Computed values

InB5N6 (space group P-6m2, no. 187) / PBE+D3(BJ) / calculated energy gap 0.00 eV
SnSi7 (space group R3m, no. 160), on the lattice of GeSi7 / DFT-PBE / calculated energy gap 0.00 eV
AlScN2 (space group C2/m, no. 12) / HSEsol / calculated energy gap 1.82 eV
Nb2TaV3C6 (space group P-6, no. 174), +3.6% shear strain between [11-20] and [1-100] / DFT-PBE / calculated energy gap 0.00 eV
Mg2CdZn3O6 (space group P3m1) / HSE03 / calculated energy gap 2.78 eV
WMo3Te8 (space group Pm), +2% uniaxial strain along [010], other dimensions held / PBE+D3(BJ) / calculated energy gap 0.00 eV
PdAuAgIn (space group F-43m), +0.75% biaxial strain in the (111) plane / DFT (LDA) / calculated energy gap 0.00 eV
alpha-moly disilicide, -1.5% biaxial strain in the (110) plane / DFT-PBE / calculated energy gap 0.00 eV
MgNaP (space group P63mc, no. 186), +2.25% biaxial strain in the (0001) plane / GW (G0W0 from LDA) / calculated energy gap 1.63 eV
B1 caesium bromide / DFT-PBE / calculated energy gap 4.26 eV; vs measured: CsBr (CsCl type, Pm-3m): band gap = 7.3 eV (mostly low-temperature values)
InGaMgO4 (space group Imma, no. 74) / SCAN / calculated energy gap 2.79 eV
erniggliite (Tl2As2SnS6), -2.4% biaxial strain in the (0001) plane / DFT (LDA) / calculated energy gap 0.99 eV; vs measured: unstrained Tl2As2SnS6 (P-3): band gap = 1.68 eV (powder, diffuse reflectance)
cubic perovskite strontium titanium trioxide / PBEsol+U / calculated energy gap 2.11 eV; vs measured: band gap = 3.2 eV (298 K)
VNbTa (space group Imma, no. 74) / rSCAN / calculated energy gap 0.00 eV
TiO2 (titanium(IV) oxide) (space group P6222, no. 180), +2% biaxial strain in the (10-10) plane / B3LYP / calculated energy gap 5.04 eV; vs measured: unstrained TiO2 (phase not stated): band gap = 3.0 eV (bulk)
SiGe (space group P3m1, no. 156), at 3 GPa / GFN1-xTB (tight binding) / calculated energy gap 0.24 eV; vs measured: Si0.5Ge0.5 (alloy, amorphous): optical gap = 1.43 eV (film, hydrogenated a-Si,Ge:H, about 50 at.% Ge, magnetron sputtered, Tauc plot)
In4TeSe2S (space group P3m1) / r2SCAN+rVV10 / calculated energy gap 0.73 eV
YBO3 (yttrium orthoborate) (space group Pnma, no. 62), at 3 GPa / DFT-r2SCAN / calculated energy gap 5.44 eV
MoCo (space group Pm-3m, no. 221) / DFT-PBEsol (remark: not the ground state) / calculated energy gap 0.00 eV
ZrO2 (zirconium(IV) oxide) (space group P42/nmc, no. 137), +1.2% biaxial strain in the (001) plane / HSE06@PBE / calculated energy gap 5.83 eV; vs measured: unstrained ZrO2 (tetragonal, P42/nmc): band gap = 5.8 eV
CuZn5O6 (space group P3m1), +0.75% shear strain between [11-20] and [0001] / DFT-PBEsol / calculated energy gap 0.00 eV
1T-HfS2 (space group P-3m1), +1.5% shear strain between [1-100] and [0001] / PBE+D3(BJ) / calculated energy gap 0.85 eV; vs measured: unstrained HfS2 (P-3m1): band gap = 1.96 eV (indirect)
MoCrO6 (space group Amm2), +2.4% biaxial strain in the (001) plane / DFT-r2SCAN / calculated energy gap 1.46 eV
Ga8Se5S3 (space group P3m1) / HSE06@PBE / calculated energy gap 1.78 eV